Computed values

B2 Ru3 Th1 [P6/mmm, no. 191], neutral Ru vacancy, 36-atom host supercell
functional: r2SCAN
density of states within about 0.4 eV of the Fermi level: 0.595 states/eV per atom

(112̄0) Ge3 Sn1 surface [R3m, no. 160], film thickness: 8.3 Å, termination: H
functional: PBEsol
electron affinity: 3.7 eV

Cd1 Ni2 O4 [Fd3̄m, no. 227]
functional: WC
density of states within about 0.4 eV of the Fermi level: 0.509 states/eV per atom
spin polarisation near the Fermi level: 76.36 %
largest spin moment on one atom: 0.741 μB

SnGe [Pmma], (001) surface, 6.3 Å film, hydrogen-capped
functional: PBE
ionization energy: 5.0 eV

FeB-type MnB [Pnma], (001) surface, 6.2 Å film
functional: PBE
density of states within about 0.2 eV of the Fermi level: 0.730 states/eV per atom
spin polarisation near the Fermi level: 22.38 %
largest spin moment on one atom: 2.520 μB

HfO₂ (hafnium dioxide) [P4₂/nmc, no. 137], (100) slab, 5.4 Å thick
functional: PBE
ionization energy: 4.8 eV

C3 Ge1 Sn4 [R3m, no. 160]
functional: PET-MAD-S 1.6 (machine-learned potential)
volume: 19 Å³ per atom

Ni1 Si1 V1 [F4̄3m, no. 216]
functional: PBE
density of states within about 0.2 eV of the Fermi level: 1.294 states/eV per atom
mean Fermi velocity: 1.387 10⁵ m/s
spin polarisation near the Fermi level: 84.16 %
largest spin moment on one atom: 0.856 μB

NaCl (table salt)
functional: PBE
computed widest gap near the Fermi level: 5.054 eV
computed gap between filled and empty levels: 5.054 eV
experiment: band gap 9.0 eV

Ge3 Pb1 S1 Se2 Te1, nanosheet
functional: PBE
formation energy: -0.2 eV per atom

(010) Cd3 Se1 Te2 surface [Imm2, no. 44], 6.7 Å thick
functional: LAK
remark: doubtful: it includes the strain energy of another functional's geometry
surface energy: 0.3 J/m²

(001) C1 N2 Nb2 Zr1 surface [I4/mmm, no. 139], 13.3 Å thick
functional: PBE
density of states within about 0.2 eV of the Fermi level: 0.372 states/eV per atom

C2 Nb1 V1 [P6̄m2, no. 187]
functional: r2SCAN
magnetic moment: 0.3 μB per atom

Ag1 Ir1 La2 Sb2 [R3m, no. 160], substitutional Mg impurity at the Ag site, substituted fraction x = 1/4
functional: PBE
substitution energy: 0.8 eV

(100) Ga1 In2 P3 surface [Imm2, no. 44], 8.0 Å thick
functional: LDA
ionization energy: 5.4 eV

rock-salt BaS [Fm-3m], (001) surface, 19.3 Å film
functional: PBE
surface energy: 0.3 J/m²

Ag (elemental silver)
functional: PBE
bulk modulus: 91 GPa
experiment: bulk modulus 100 GPa (fcc, commercial purity)

TaSnSe4 [P2/m], sheet, 1 layer
functional: PBE+D3(BJ)
formation energy: -0.4 eV per atom

alpha-magnesium antimonide, substitutional Ga impurity at the Mg site (7-fold site), substituted fraction x = 1/27
functional: r2SCAN
remark: doubtful
substitution energy: 1.3 eV

BeI₂ (beryllium iodide) [C2/c, no. 15], substitutional Cu impurity at the Be site, substituted fraction x = 1/10
functional: optB88-vdW
remark: doubtful: it includes the strain energy of another functional's geometry
substitution energy: 1.6 eV

As2 Cu4 P2 Ti1 [P4/mmm, no. 123], neutral Ti vacancy, 36-site supercell, all Δμ = 0 relative to the elemental phases
functional: PET-OMat-S (machine-learned potential)
formation energy: 3.1 eV

(101̄0) Ag1 Zn2 surface [P6₃/mmc, no. 194], 4.4 Å thick
functional: r2SCAN
mean distance to the nearest neighbour: 2.606 Å
distance between the film's outermost nuclei: 3.126 Å
shortest distance between two atoms: 2.443 Å

Ge1 Se1 Sn2 Te2 [P3m1, no. 156]
functional: PBEsol
shear modulus (Hill average): 28.93 GPa
Young's modulus (Hill average): 71.11 GPa
elastic constant C11: 91.49 GPa
elastic constant C12: 22.00 GPa
elastic constant C13: 29.88 GPa

(110) γ-cuprous bromide surface [F4̄3m, no. 216], 15.8 Å thick
functional: revPBE+U
remark: doubtful: the cells may differ in a second way, such as a distortion that only some of them made, so their differences needn't come from the stated change
electron affinity: 4.0 eV

(110) Co1 Fe1 surface [Pm3̄m, no. 221], 8.0 Å thick
functional: MACE-MPA-0 (machine-learned potential)
surface energy: 2.4 J/m²

Si1 Sn1 [Ama2, no. 40], substitutional Al impurity at the Si site (3-fold site), substituted fraction x = 1/16
functional: PBEsol
substitution energy: -0.3 eV

Ge1 O4 Si1 [Cc, no. 9]
functional: PBE
volume: 16 Å³ per atom

CrTaO₄ (chromium tantalate) [Cmmm, no. 65], (100) slab, 9.7 Å thick
functional: vdW-DF-C09
magnetic moment: 0.5 μB per atom

Li2Si [R-3m], Zn substituting for Li (11-fold site), 1 in 16
functional: SCAN
substitution energy: 0.5 eV

Mo2 Se1 Te3 [P3m1, no. 156], substitutional Sb impurity at the Te site (site 3 of 3), substituted fraction x = 1/12
functional: rev-vdW-DF2
substitution energy: 1.1 eV

C5 Hf2 Ta3 [C2/m, no. 12], neutral Ta vacancy (site 2 of 2), 30-atom host supercell
functional: PBE
density of states within about 0.4 eV of the Fermi level: 0.234 states/eV per atom

Al2 As4 Ga3 P1 [R3m, no. 160], substitutional S impurity at the As site (site 4 of 4), 25% S substitution
functional: LDA
remark: doubtful
net spin moment of the cell: 0.005 μB
largest spin moment on one atom: 0.001 μB